Computed values

trigonal Sn2TaSe4Te2 (P3m1, #156); PET-OMAD-S (machine-learned potential) (remark: doubtful: it includes the strain energy of another functional's geometry); formation energy from the elements: -0.20 eV atom⁻¹
WPt4 (I4/m); PET-OMAD-S (machine-learned potential); formation energy from the elements: -0.31 eV atom⁻¹
orthorhombic IrGe (Pnma, #62); r2SCAN; formation energy from the elements: -0.33 eV atom⁻¹ [observed: formation enthalpy -66.2 kJ/mol (by direct synthesis calorimetry)]
tetragonal Nb2Sn (I4/mmm, #139); r2SCAN; formation energy from the elements: -0.19 eV atom⁻¹
triclinic Cd4ZnHgS6 (P1, #1); PBEsol; formation energy from the elements: -0.57 eV atom⁻¹
tetragonal UPS (P4/nmm, #129); HSE06 (remark: doubtful); formation energy from the elements: -1.61 eV atom⁻¹
tetragonal Pt6AgAuZn4 (I4/mmm, #139); PBEsol; formation energy from the elements: -0.38 eV atom⁻¹
Cd2SeTe (P3m1); PET-OMAD-S (machine-learned potential); formation energy from the elements: -0.45 eV atom⁻¹
triclinic AlSe2 (P1, #1); PBEsol+D3(BJ) (remark: doubtful: it includes the strain energy of another functional's geometry); formation energy from the elements: -0.52 eV atom⁻¹
tetragonal PbAl2SnO6 (P4/mmm, #123); r2SCAN; formation energy from the elements: -2.09 eV atom⁻¹
orthorhombic ordered Cd0.75Hg0.25Se0.25S0.75 (Imm2, #44); PBEsol; formation energy from the elements: -0.49 eV atom⁻¹
Rb2LiCrI6 (P-3m1); HSE06; formation energy from the elements: -1.27 eV atom⁻¹
trigonal Hf4TaSe5Te5 (P3m1, #156); r2SCAN+rVV10; formation energy from the elements: -1.11 eV atom⁻¹
trigonal Hf2TiSSe5 (P3m1, #156); r2SCAN+D3(BJ); formation energy from the elements: -1.52 eV atom⁻¹
orthorhombic Co5Ag3 (Pmm2, #25); PBEsol; formation energy from the elements: 0.39 eV atom⁻¹
cubic V6MoFe (Pm-3, #200); LAK (remark: doubtful: it includes the strain energy of another functional's geometry); formation energy from the elements: 0.12 eV atom⁻¹
C8H6S2 (P21/c); PBEsol (remark: doubtful: it includes the strain energy of another functional's geometry); formation energy from the elements: 0.05 eV atom⁻¹
Zr5Al2C3 (R-3m); PET-OMat-S (machine-learned potential); formation energy from the elements: -0.76 eV atom⁻¹
orthorhombic AlNbO4 (Cmcm, #63); BLYP (remark: doubtful: it includes the strain energy of another functional's geometry); formation energy from the elements: -2.84 eV atom⁻¹
tetragonal InB4PSb4 (I-4, #82); SCAN+rVV10; formation energy from the elements: 0.32 eV atom⁻¹
tetragonal RhAu8 (I4/mmm, #139); PET-OMat-S (machine-learned potential); formation energy from the elements: 0.04 eV atom⁻¹
trigonal BaYCu2Sn2 (P-3m1, #164); HSE06 (remark: doubtful: it includes the strain energy of another functional's geometry); formation energy from the elements: -0.62 eV atom⁻¹
rhombohedral In6AlAs5Sb2 (R3m, #160); r2SCAN; formation energy from the elements: -0.33 eV atom⁻¹
RhIn3 (Pnma); r2SCAN-L (remark: doubtful: it includes the strain energy of another functional's geometry); formation energy from the elements: -0.31 eV atom⁻¹
Lu3InN2 (P63/mmc); r2SCAN; formation energy from the elements: -1.55 eV atom⁻¹
orthorhombic K2PdS2 (Pbam, #55); LDA; formation energy from the elements: -1.03 eV atom⁻¹
trigonal HfW4Si3C8 (P3m1, #156); PBEsol; formation energy from the elements: 0.31 eV atom⁻¹
tetragonal TiRu4Ge3 (I4/mmm, #139); BEEF-vdW; formation energy from the elements: -0.43 eV atom⁻¹
NbMoSn2S8 (C2/m); AM05 (remark: doubtful: it includes the strain energy of another functional's geometry); formation energy from the elements: -0.58 eV atom⁻¹
rhombohedral Hf2InN (R3m, #160); PET-OMAD-S (machine-learned potential); formation energy from the elements: -1.13 eV atom⁻¹
rhombohedral LaAlH6 (R-3m, #166); BLYP; formation energy from the elements: -0.28 eV atom⁻¹
InPbSb (R3m); PET-OMAD-S (machine-learned potential); formation energy from the elements: 0.03 eV atom⁻¹